Q: What does DFT (PBEsol) give for cubic Cu₄NH (#215) (+1.2% biaxial strain in the (001) plane)?
A: The calculated VBM–CBM gap is 0.00 eV.

Task: estimate the DFT (PBE) result for ZrNbSi2 (Pmmm) (at 2.5 GPa).
Answer: DOS within ~0.2 eV of E_F 0.560 states/eV per atom

Q: What does hybrid DFT (HSE06) give for hexagonal ordered W₀.₅Mo₀.₅Se₂ (#187) (+3% biaxial strain in the (0001) plane)?
A: The calculated VBM–CBM gap is 1.03 eV.
Measurements on W0.5Mo0.5Se2 (monolayer, P63/mmc) find an optical gap of 1.57 eV (monolayer, 300 K, photoluminescence).

Task: estimate the DFT (PBEsol) result for rhombohedral InNaS₂ (#166) (+1% biaxial strain in the (0001) plane).
Answer: unit-cell edge length a 3.838 angstrom, c-axis lattice parameter 19.75 angstrom, crystal density 3.992 g/cm3, mean distance to the closest neighbouring atom 2.705 angstrom, minimum first-shell coordination distance d_min of In 2.645 angstrom and d_max from In to its first coordination shell 2.645 angstrom
As measured, unstrained InNaS2 (α-NaFeO2 type, R-3m) has a = 3.803, c = 19.89 Å (X-ray diffraction).

Task: estimate the DFT (PBE) result for trigonal ordered In₀.₅Ga₀.₅P (#156).
Answer: harmonic mean of the directional hole effective masses 0.163 m₀

Task: estimate the DFT-LDA result for Cu2SnS3 (Cc) (-0.8% uniaxial strain along [010]).
Answer: unit-cell edge length a 6.549 angstrom, unit-cell edge length b 11.21 angstrom, c-axis lattice parameter 6.571 angstrom, crystal density 5.012 g/cm3, mean distance to the closest neighbouring atom 2.267 angstrom and minimum first-shell coordination distance d_min of Sn 2.399 angstrom
As measured, Cu2SnS3 (Cc) has a = 6.66, b = 11.54, c = 6.66 Å (powder, XRD, on the paper's own axes). As measured, unstrained Cu2SnS3 (monoclinic, Cc) has a density of 4.708 g/cm³ (single crystal, X-ray density).

Q: What does DFT (r2SCAN) give for α-WP₂ (-1.2% uniaxial strain along [001])?
A: The DOS within ~0.2 eV of E_F is 0.288 states/eV per atom, the total energy per atom referenced to zero strain is 2.168 meV/atom and the applied uniaxial stress (σ > 0 for tension) is -3.685 GPa.

Task: estimate the DFT (PBE) result for tetragonal Al₃Ni (#139).
Answer: unit-cell edge length a 3.840 angstrom, c-axis lattice parameter 7.740 angstrom, crystal density 4.064 g/cm3 and mean distance to the closest neighbouring atom 2.715 angstrom
Experimentally, Al3Ni (Pnma) has a density of 3.957 g/cm³ (X-ray).